First-principles data

Crystal; Space group; Case; Method; Remark; Volume [Å³ per atom]; experiment
monoclinic Ca₆Se₃O₂; C2/m, monoclinic; +0.5% biaxial strain in the (001) plane; r2SCAN meta-GGA; -; 22.9; -
rhombohedral NbTi₂Se₆; R3̄, rhombohedral; -; rVV10; -; 22.6; -
Sc2Y3AlN6; Cmmm; -; HSE06 hybrid DFT; -; 12.6; -
triclinic AgTeS; P1, triclinic; -; GGA-PBEsol; -; 24.9; -
monoclinic Ni₂PtB₃; C2/m, monoclinic; -; GGA-PBEsol; -; 9.5; -
trigonal CdZnSeTe; P3m1, trigonal; -4.5% biaxial strain in the (0001) plane; PET-MAD-S 1.6 (machine-learned potential); -; 26.9; -
Mg2Pd3Ga; P-3m1; -; PET-OMat-S (machine-learned potential); -; 15.6; -
hexagonal hafnium diboride; -; -; r2SCAN+SOC; -; 9.9; volume 9.90 Å³/atom (diffraction)
monoclinic Pb₃Zn₂Se₅; C2/m, monoclinic; -; r2SCAN meta-GGA; -; 28.2; -
tetragonal KCuCl₂; I4̄2d, tetragonal; -0.75% biaxial strain in the (001) plane; GGA-PBEsol; -; 23.3; -
Mg2Mn2S3Se; R3m; -; r2SCAN+rVV10; not the ground state; 23.0; -
Ruddlesden-Popper Ba2SnO4; I4/mmm; +1.6% biaxial strain in the (001) plane; GGA-PBEsol; -; 16.5; unstrained Ba2SnO4 (I4/mmm): volume 16.17 Å³/atom (diffraction)
HfMo5Ge2; P-4m2; -; MS-B86bl; -; 15.5; -
monoclinic Zr₂SSe₂Te; Pm, monoclinic; -; rVV10; -; 27.1; -
rhombohedral NbMo₂CrO₆; R3, rhombohedral; -; GGA-PBEsol; doubtful; 10.2; -
monoclinic PbCdSn₂Se₄; P2/m, monoclinic; +0.8% biaxial strain in the (001) plane; PET-OMAD-S (machine-learned potential); -; 26.0; -
monoclinic Mg₃VO₄; P2/c, monoclinic; -3.6% biaxial strain in the (100) plane; PET-OMat-S (machine-learned potential); -; 9.4; -
Ba2ScO3Cl; P4/nmm; -; MACE-MPA-0 (machine-learned potential); -; 19.6; -
Ni3ZnC; Pm-3m; -0.8% biaxial strain in the (001) plane; optB88-vdW; -; 10.6; -
SrMgAl4; P6/mmm; -; MS1; -; 22.6; -
trigonal silicon phosphide; P3̄m1, trigonal; -1% biaxial strain in the (0001) plane; r2SCAN+rVV10; -; 20.4; unstrained SiP (Cmc21): volume 20.64 Å³/atom (293 K, diffraction)
hexagonal BaPdAs; P6̄m2, hexagonal; -; rSCAN; -; 26.4; -
cubic MgTlBi; F4̄3m, cubic; -; GGA-PBEsol; -; 29.3; -
cubic Y₆InBiO₂; Fm3̄m, cubic; +1% uniaxial strain along [110]; HSE06 hybrid DFT; -; 21.9; -